DFT results

## TiGaSb (Fdd2, No. 43), +1.5% shear, axes [001] and [010]
DFT-LDA results
density of states N(E) averaged over approximately EF ± 0.2 eV: 0.388 states/eV per atom

## RbZn2BO3Cl2 (R32, No. 155)
HSE06@PBE results
theoretical VBM–CBM gap: 5.69 eV
experiment: optical gap = 6.25 eV (UV absorption edge)

## 2H delafossite CuGaO2
HSE06 hybrid DFT results
theoretical VBM–CBM gap: 2.43 eV
experiment: CuGaO2 (phase not stated): optical gap = 3.6 eV (direct absorption edge, at F and L points)

## TlSbPF (R3m, No. 160), uniaxially strained by +1.5% along [1-100], zero transverse strain
DFT-LDA results
remark: doubtful: it relaxed to a cell whose proportions differ from the given one's by over 8%
theoretical VBM–CBM gap: 0.00 eV

## YMo2Fe10 (Immm, No. 71)
DFT (PBE) results
formation energy from the elements: -0.01 eV per atom

## GaAlSe3 (Cm)
SevenNet-0+D3(BJ) (machine-learned potential) results
remark: without LO-TO splitting
highest optical phonon frequency at Γ: 385 cm-1

## NaHF2 (R-3m, No. 166), uniaxially strained by -3.6% along [0001]
DFT (PBEsol) results
cell parameter a: 3.547 angstrom
lattice parameter c: 13.28 angstrom
density: 2.135 g/cc
mean nearest-neighbour (NN) spacing: 1.432 angstrom
smallest first-neighbour distance of sodium: 2.312 angstrom
longest Na–X distance (X = first-shell neighbor): 2.312 angstrom
experiment: unstrained NaHF2 (CsCl2I type, R-3m): a = 3.468, c = 13.76 Å (298 K); unstrained NaHF2 (R-3m): density = 2.14 g/cm³

## ordered Cd0.5Hg0.5Se (P-4m2, No. 115), -4.5% (001) biaxial strain
DFT-LDA results
strain energy: 14.97 meV atom⁻¹
average in-plane stress (tensile positive): -1.960 GPa

## HfAgGa2 (P4/mmm, No. 123), -1.5% (001) biaxial strain
DFT (PBE) results
mean atomic volume: 17.3 A^3/atom

## Mn2Co3O8 (Cmce, No. 64)
r2SCAN meta-GGA results
theoretical band gap on the k-point mesh, which may exceed the true gap (0 if below 0.1 eV): 0.00 eV

## Li2CaSiO4 (I-42m, No. 121), under an applied pressure of 10 GPa
GW (G₀W₀@PBE) results
theoretical Eg (direct): 9.021 eV

## ordered Sn0.5Ge0.25Si0.25O2 (C2, No. 5), uniaxially strained by +3% along [100]
RPBE results
theoretical Eg (direct): 2.421 eV

## TaMo5N6 (C2/m, No. 12)
DFT (PBEsol) results
cell parameter a: 12.37 angstrom
unit cell dimension b: 2.845 angstrom
lattice parameter c: 7.519 angstrom
density: 10.37 g/cc
mean nearest-neighbour (NN) spacing: 2.156 angstrom
angle β between the conventional lattice vectors a and c: 115.6 °

## In3B5N8 (C2, No. 5)
DFT (PBE) results
remark: doubtful
orientationally averaged effective hole mass (harmonic average): 4.015 m0

## TlPbI3 (Pm-3m), at 2 GPa
rVV10 results
theoretical Eg (direct): 0.979 eV
experiment: TlPbI3 (Cmcm) at ambient pressure: band gap = 2.3 eV

## CaSrSn2O6 (P4/mmm)
r2SCAN meta-GGA results
remark: doubtful
orientationally averaged effective hole mass (harmonic average): 1.039 m0

## InB3N3As (Pmm2, No. 25)
MACE-MPA-0+D3(BJ) (machine-learned potential) results
mean atomic volume: 19.4 A^3/atom

## Zr6HfGeO16 (C2, No. 5)
DFT (PBE) results
mean atomic volume: 11.4 A^3/atom

## CdGeSb2Se5 (P3m1, No. 156), +1% (0001) biaxial strain
rev-vdW-DF2 results
mean atomic volume: 25.5 A^3/atom

## TiGe (Fm-3m)
PET-MAD-S 1.6 (machine-learned potential) results
mean atomic volume: 17.1 A^3/atom

## GeBi2Te4 (R-3m, No. 166)
rev-vdW-DF2 results
cell parameter a: 4.363 angstrom
lattice parameter c: 41.41 angstrom
density: 7.306 g/cc
mean nearest-neighbour (NN) spacing: 3.050 angstrom
smallest first-neighbour distance of bismuth: 3.075 angstrom
longest Bi–X distance (X = first-shell neighbor): 3.273 angstrom
experiment: a = 4.328, c = 41.358 Å (powder XRD), density = 7.54 g/cm³ (hexagonal, experimental density)

## PbCdS2 (P3m1)
revPBE results
theoretical VBM–CBM gap: 1.37 eV

## La2GeSiO7 (Cm, No. 8)
SevenNet-0+D3(BJ) (machine-learned potential) results
arithmetic mean of the Voigt and Reuss shear moduli: 29.93 GPa
E_Hill: 81.97 GPa
Poisson's ratio from the Hill-averaged bulk and shear moduli: 0.369
polycrystalline P-wave velocity: 5.464 km/s
transverse wave speed cT in a polycrystalline solid: 2.487 km/s
Debye characteristic temperature from elastic data: 336.2 K

## MoN (P63mc, No. 186)
PET-OMAD-S (machine-learned potential) results
formation energy from the elements: -0.31 eV per atom
experiment: MoN (phase not stated): formation enthalpy = -17 kcal/mol, or -0.369 eV/atom

## α-V2O5, +1% biaxial strain parallel to (100), zero out-of-plane strain
DFT (PBEsol) results
mean nearest-neighbour (NN) spacing: 1.693 angstrom
smallest first-neighbour distance of oxygen: 1.582 angstrom
longest O–X distance (X = first-shell neighbor): 2.041 angstrom

## IrMnSb (F-43m, No. 216), using the NiMnSb cell parameters
CHGNet 0.3.0 (machine-learned potential) results
B0: 180 GPa

## TaNb4C5 (C2/m)
MACE-MPA-0 (machine-learned potential) results
formation energy from the elements: -0.57 eV per atom

## PtSe2 (P-3m1), on the lattice of PtS2
PBE+D3(BJ) results
remark: doubtful
mean Fermi speed: 5.039 10⁵ m/s

## luzonite-type In0.75Ga0.25As (P-43m, No. 215)
DFT (PBEsol) results
density: 5.530 g/cc
mean nearest-neighbour (NN) spacing: 2.539 angstrom
cell parameter a: 5.985 angstrom
average of the 4 shortest interatomic distances from the As site: 2.593 angstrom

## face-centered cubic Rh
DFT (PBEsol) results
elastic constant C44: 216.6 GPa
Poisson's ratio from the Hill-averaged bulk and shear moduli: 0.250
polycrystalline P-wave velocity: 6.499 km/s
transverse wave speed cT in a polycrystalline solid: 3.751 km/s
Debye characteristic temperature from elastic data: 520.8 K
experiment: C44 = 184 GPa (fcc, 300 K), Poisson's ratio = 0.27, longitudinal speed of sound = 6 km/s (polycrystal), transverse speed of sound = 3470 m/s, Debye temperature = 478 K (from the low-temperature heat capacity, on a sample of 99.98% purity)

## HfSnO4 (Cmmm), +3% biaxial strain in the (001) plane
DFT (PBEsol) results
longest Sn–X distance (X = first-shell neighbor): 2.139 angstrom
εzz (z normal to the (001) plane): -1.719 %

## Li4ZrS3O (Cmc21, No. 36)
DFT (PBEsol) results
electron effective mass: 1.72 m0